| Formula | Space group | Case | lab value | Theory | Remark | Result |
|---|---|---|---|---|---|---|
| Be1 O2 | Pa-3 | - | - | LDA | - | lowest optical phonon at the zone centre (negative if imaginary) 382.8 cm⁻¹; mean electronic relative permittivity 3.795; long-wavelength refractive index (mean over directions) 1.948; birefringence (extraordinary less ordinary index) 0.000 |
| α-PbO2-type GeO2 | - | +3% shear deformation between [010] and [100] | unstrained GeO2 (P42/mnm): electronic permittivity = 4.1 (in the basal plane); unstrained GeO2 (quartz, P3121): refractive index = 1.735 | r2SCAN | - | lowest optical phonon at the zone centre (negative if imaginary) 197.1 cm⁻¹; mean electronic relative permittivity 4.109; long-wavelength refractive index (mean over directions) 2.027 |
| Pd2 Ta3 | I4/mmm | biaxial ε∥ = +2%, (001) plane | - | PBEsol | - | lowest optical phonon at the zone centre (negative if imaginary) 97.84 cm⁻¹ |
| AgTlSiSe4 | I-4 | - | - | PBEsol | - | lowest optical phonon at the zone centre (negative if imaginary) 43.56 cm⁻¹ |
| Hg4 S1 Te3 | C2/m | - | - | MACE-MPA-0 (machine-learned potential) | - | lowest optical phonon at the zone centre (negative if imaginary) -63.80 cm⁻¹ |
| Y3CuNi2 | P4/mmm | - | - | HSE06 | - | lowest optical phonon at the zone centre (negative if imaginary) 55.27 cm⁻¹ |
| Ba1 Cs1 Rb1 S4 Th1 | P2/m | - | - | r2SCAN | - | lowest optical phonon at the zone centre (negative if imaginary) 44.58 cm⁻¹ |
| Hf1 Ir2 Ti1 Y1 | I-4m2 | - | - | PET-OMat-S (machine-learned potential) | - | lowest optical phonon at the zone centre (negative if imaginary) 79.17 cm⁻¹ |
| HgZn4Te5 | I-4m2 | - | - | r2SCAN | - | lowest optical phonon at the zone centre (negative if imaginary) 23.94 cm⁻¹ |
| Ca1 Ga1 Li1 Ni1 | R3m | - | - | PET-OMat-S (machine-learned potential) | - | lowest optical phonon at the zone centre (negative if imaginary) 122.7 cm⁻¹ |
| Hg3 Se4 Zn1 | I-42m | - | - | PBEsol | - | lowest optical phonon at the zone centre (negative if imaginary) 23.01 cm⁻¹ |
| LaY4Au | P4/mmm | - | - | HSE06 | doubtful: it relaxed to a cell whose proportions differ from the given one's by over 8% | lowest optical phonon at the zone centre (negative if imaginary) 40.38 cm⁻¹ |
| Al4 La1 Nb1 | F-43m | in the ScNbAl4 lattice | - | HSE06 | - | lowest optical phonon at the zone centre (negative if imaginary) 138.5 cm⁻¹ |
| ilmenite-type NaMnCl3 | - | - | - | HSE06 | - | lowest optical phonon at the zone centre (negative if imaginary) 85.57 cm⁻¹ |
| galena (PbS) | - | +1% uniaxial strain parallel to [110] | - | PBEsol | - | lowest optical phonon at the zone centre (negative if imaginary) 58.86 cm⁻¹ |
| MoPt3 | Pmmn | -0.8% biaxial strain in the (100) plane | - | r2SCAN | - | lowest optical phonon at the zone centre (negative if imaginary) 88.49 cm⁻¹ |
| MoRuIrO6 | P3m1 | -0.5% biaxial strain in the (0001) plane | - | PET-OMat-S (machine-learned potential) | - | lowest optical phonon at the zone centre (negative if imaginary) 144.6 cm⁻¹ |
| Ba2 Bi1 O6 Sc1 | R-3 | biaxial ε∥ = +2%, (0001) plane | - | HSE06 | - | lowest optical phonon at the zone centre (negative if imaginary) 19.86 cm⁻¹ |
| Br1 S2 Sb2 Sc1 Se2 | C2/m | uniaxial ε_[010] = +2%, ε⊥ = 0 | - | HSE06+D3(BJ) | - | lowest optical phonon at the zone centre (negative if imaginary) 49.89 cm⁻¹ |
| Sc2 Se5 Sn1 | P-1 | - | - | PET-OMAD-S+D3(BJ) (machine-learned potential) | - | lowest optical phonon at the zone centre (negative if imaginary) -31.27 cm⁻¹ |
| Ta1 W5 | Cmmm | -3.6% uniaxial strain parallel to [001] | - | PBEsol | - | lowest optical phonon at the zone centre (negative if imaginary) 143.5 cm⁻¹ |
| Al2 Sc1 | P6/mmm | - | - | r2SCAN | - | lowest optical phonon at the zone centre (negative if imaginary) 147.0 cm⁻¹ |
| Ni2SiO4 | Fd-3m | -1.5% biaxial strain in the (111) plane | - | HSE06 | - | lowest optical phonon at the zone centre (negative if imaginary) 170.3 cm⁻¹ |
| Ca1 I1 P1 Sr1 | R3m | - | - | PET-OMAD-S (machine-learned potential) | - | lowest optical phonon at the zone centre (negative if imaginary) 62.77 cm⁻¹; mean lattice thermal conductivity at 300 K 1.859 W/(m K); lattice thermal conductivity across the c axis at 300 K 2.153 W/(m K); lattice thermal conductivity along the c axis at 300 K 1.273 W/(m K); mean lattice thermal conductivity at 300 K with a single isotope of each element 1.865 W/(m K) |
| As2 Ba1 Hf1 O8 | C2/m | at p = 4 GPa | - | PBEsol | - | lowest optical phonon at the zone centre (negative if imaginary) 10.34 cm⁻¹; mean electronic relative permittivity 3.450; long-wavelength refractive index (mean over directions) 1.857 |
| L10 FePt | P4/mmm | +1% uniaxial strain parallel to [100] | - | PBEsol | - | lowest optical phonon at the zone centre (negative if imaginary) 166.6 cm⁻¹ |
| Cd1 Mg3 S1 Se1 Te2 | Cm | at p = 1 GPa | - | r2SCAN | - | lowest optical phonon at the zone centre (negative if imaginary) 55.83 cm⁻¹; mean electronic relative permittivity 5.043; long-wavelength refractive index (mean over directions) 2.246 |
| Mo1 Sn1 W1 | I4/mmm | at p = 1.5 GPa | - | PBEsol | - | lowest optical phonon at the zone centre (negative if imaginary) 63.24 cm⁻¹ |
| Cd5STe4 | I-4 | +2.25% shear strain between [001] and [110] | - | HSE06 | - | lowest optical phonon at the zone centre (negative if imaginary) 43.56 cm⁻¹ |
| Br1 Cs1 F6 | R-3m | - | - | LDA | - | lowest optical phonon at the zone centre (negative if imaginary) 61.74 cm⁻¹ |
| zinc-blende HgTe | - | biaxial ε∥ = -3%, (001) plane | - | r2SCAN | - | lowest optical phonon at the zone centre (negative if imaginary) 102.3 cm⁻¹ |
| Ba1 Bi1 Ca1 O6 P1 | R3 | - | - | MACE-MPA-0+D3(BJ) (machine-learned potential) | - | lowest optical phonon at the zone centre (negative if imaginary) 124.3 cm⁻¹ |